Simulation summary

crystal	symmetry	case	measured	method	remark	result
alpha-cadmium sulphate	-	-	volume = 12.12 Å³/atom (diffraction)	r2SCAN meta-GGA	-	volume 12.2 Å³ per atom
cubic BTO	Pm-3m, cubic	-	band gap = 3.41 eV (thermal gap from high-temperature equilibrium conductivity (above 600 C), conductivity minimum vs PO2)	PBE0	-	theoretical minimum vertical band gap 4.014 eV
gallium orthophosphate	I-4, tetragonal	-	GaPO4 (α-quartz homeotype, P3121): density = 3.57 g/cm³ (single crystal, 298 K)	r2SCAN meta-GGA	-	volumetric mass density 3.050 g/cc; mean distance to the closest neighbouring atom 1.580 Å; lattice constant a 4.913 Å; c 7.430 Å; average distance from the Ga site to its 4 nearest neighbors 1.826 Å
SbFeO3	R3c, rhombohedral	AFM stacking of FM (0001) layers	-	DFT-LDA	-	theoretical minimum vertical band gap 0.535 eV
EuBi2O4Br	P4/mmm	+1.2% biaxial strain in the (001) plane	unstrained EuBi2O4Br (P4/mmm): volume = 17.46 Å³/atom (diffraction)	DFT (PBE)	-	volume 18.6 Å³ per atom
TiHfCN	R3m	+1% uniaxial strain along [11-20]	-	DFT (PBE)	-	volume 11.1 Å³ per atom
CdBrI	-	isolated sheet, in-plane strain: +0.8%, biaxial	-	r2SCAN meta-GGA	-	strain energy Es 0.720 meV atom⁻¹; average in-plane stress (tensile positive) 0.301 N/m
orthorhombic barium chloride	Pnma, orthorhombic	(100)-plane biaxial strain: +1.5%	unstrained BaCl2 (Pnma): static permittivity = 9.81 (298 K)	DFT (PBEsol)	-	static relative permittivity 10.6
BiSbI6	-	sheet	-	HSE06@PBE	-	electron affinity 3.61 eV
barium magnesium fluoride	P4/mmm, tetragonal	-	BaMgF4 (Cmc21): optical gap = 9.5 eV (absorption onset from transmission and excitation spectra)	r2SCAN meta-GGA	-	theoretical bandgap 5.71 eV
gallium antimonide-I	-	-	band gap = 0.81 eV (zincblende, 4 K)	DFT (PBEsol)	doubtful: the gap is so narrow that the bands may be crossed or inverted	theoretical minimum vertical band gap 0.016 eV
copper monoselenide	Fm-3m, cubic	-	-	PET-OMAD-S (machine-learned potential)	-	Hill shear modulus 23.36 GPa; isotropic Young's modulus in the Voigt–Reuss–Hill (VRH) scheme 65.42 GPa; elastic modulus C11 195.2 GPa; elastic modulus C12 66.49 GPa; elastic modulus C44 9.93 GPa; Poisson's ratio from the Hill-averaged bulk and shear moduli 0.400
ordered Hf0.25Ti0.75Si	Pm, monoclinic	-	-	DFT (PBE)	-	volume 15.5 Å³ per atom
w-boron nitride	-	-	BN (hexagonal layered, P63/mmc): band gap = 6.08 eV (two-photon excitation spectroscopy)	GW (G0W0 from PBE)	-	theoretical bandgap 6.85 eV
HgZnNCl	P3m1	on the lattice of CdZnNCl	-	PBE+D3(BJ)	-	lowest q = 0 optical phonon frequency ν_opt (minus sign if imaginary) 44.09 cm-1
Ru3LuSi2	P6/mmm, hexagonal	-	-	DFT (PBEsol)	-	bulk modulus B 204 GPa
ordered Ge1.5Si1.5N4	P-6, hexagonal	(0001) biaxial strain, ε∥ = -3%, ε⊥ = 0	-	DFT (PBEsol)	doubtful	min. Ge–1NN distance 1.795 Å; maximum first-shell Ge–neighbour separation r_max 1.825 Å
GaAl5As6	Pmm2	-3% biaxial strain in the (001) plane	-	HSE06@PBE	-	theoretical bandgap 1.86 eV
CdTiAs2	R3m	-	-	LAK	-	electron effective mass m* 1.14 m₀
Ge2Bi2Te5	R3m, rhombohedral	-	-	PBEsol0	doubtful: the step to a band edge, which was taken from another method's bands, may not hold here	theoretical bandgap 0.81 eV
hafnium orthosilicate	Cmmm, orthorhombic	shear strain of +3% between the [010] and [100] directions	unstrained HfSiO4 (amorphous): band gap = 6.0 eV	DFT (PBEsol)	-	theoretical bandgap 1.82 eV
Zn5MgO6	P3m1, trigonal	-	-	rigid-ion Morse (force field)	-	bulk modulus B 145 GPa
PtCoO2	R-3m	-	-	DFT (PBEsol)	-	volume 10.1 Å³ per atom
LuYLa2O6	P3m1, trigonal	P = 3 GPa	-	revTPSS	-	theoretical bandgap 3.55 eV
Ga2AlSb3Se9	-	isolated sheet	-	HSE06 hybrid DFT	-	theoretical bandgap 1.02 eV
Ru2MoTi	P4/mmm, tetragonal	-	-	DFT (PBE)	-	heat of formation -0.27 eV/atom
Co7Cu	P4/mmm, tetragonal	(001)-plane biaxial strain: -1.5%	-	r2SCAN meta-GGA	-	magnetization M 1.58 Bohr magnetons per atom
B3As3N8	Pm	-	-	DFT (PBE)	-	average distance from the As site to its 4 nearest neighbors 1.821 Å
rhombohedral cadmium metastannate	-	+1.5% strain applied along the [0001] axis	unstrained CdSnO3 (ilmenite, R-3): a = 5.453, c = 14.96 Å (298 K); unstrained CdSnO3 (perovskite type, Pnma): density = 7.615 g/cm³ (X-ray cell volume)	DFT-LDA	-	lattice constant a 5.430 Å; c 15.01 Å; volumetric mass density 7.257 g/cc; mean distance to the closest neighbouring atom 2.079 Å; min. Sn–1NN distance 2.046 Å; maximum first-shell Sn–neighbour separation r_max 2.108 Å
open-framework silicon (Si24)	Cmcm, orthorhombic	-	-	DFT (PBEsol)	-	maximum first-shell Si–neighbour separation r_max 2.375 Å
AuAsSn2O6	Pmm2, orthorhombic	-	-	PBE0@PBE	-	theoretical minimum vertical band gap 2.368 eV
NbTaCN	P3m1, trigonal	+1.5% strain applied along the [0001] axis	-	DFT (PBEsol)	-	volume 13.3 Å³ per atom